Calculated properties

At the r2SCAN+U level, CeGdCl3 in C2/m shows a cerium 5d occupation number per atom of 1.8, a normalized first moment of the occupied Ce 5d projected density of states about the VBM of -2.23 eV, a cerium 4f occupation number per atom of 1.2, a normalized first moment of the occupied Ce 4f projected density of states about the VBM of -1.29 eV, a gadolinium 5d occupation number per atom of 1.6 and a normalized first moment of the occupied Gd 5d projected density of states about the VBM of -2.88 eV.

At the r2SCAN+rVV10 level, Nb3SeIBr3Cl3 in P3m1 shows a formation energy per atom of -1.30 eV/atom.

At the r²SCAN level, SrPtGa in Pnma shows a PDOS(EF) of strontium 4d orbitals per eV per atom of Sr of 0.59, a PDOS(EF) of platinum 5d orbitals per eV per atom of Pt of 0.36, a PDOS(EF) of gallium 4s orbitals per eV per atom of Ga of 0.050 and a PDOS(EF) of gallium 4p orbitals per eV per atom of Ga of 1.10.

According to r²SCAN, LaSc3 in P-6m2 has a Drude plasma frequency of 2.55 eV, a root-mean-square Fermi velocity of 2.51 ×10⁵ m/s, a ρ·λ of 21.4 ×10⁻¹⁶ Ω m², a lowest Drude plasma frequency of 1.29 eV, a largest intraband plasma frequency of 2.99 eV and a resistivity scaling figure of merit ρλ for the best axis of 16.0 ×10⁻¹⁶ Ω m².

At the r²SCAN level, Li2DyYS4 in P2/m shows a formation energy per atom of -2.12 eV/atom.

According to r²SCAN, SrBiO(BO3) in C2/m has an electron effective mass for density of states calculations of 0.93 m_0, a CB effective density of states at room temperature of 2.2e+19 per cm³, an energy separation between the two lowest conduction bands of 1.27 eV, an effective mass of holes of 3.8 m_0, a hole DOS mass mdh of 10 m_0 and a Nv at room temperature of 8.4e+20 per cm³.

At the r2SCAN+U+rVV10 level, Cr2XeF10 in P-1 shows a Cr–F nearest-neighbor distance of 1.70 angstrom and a Xe–F nearest-neighbor distance of 1.92 angstrom.

According to r2SCAN+rVV10, thiourea (CH4N2S) in Pnma has an average volume per atom of 10.4 Å³/atom. When CH4N2S (Pnma) is measured, the volume is 11.27 Å³/atom (diffraction).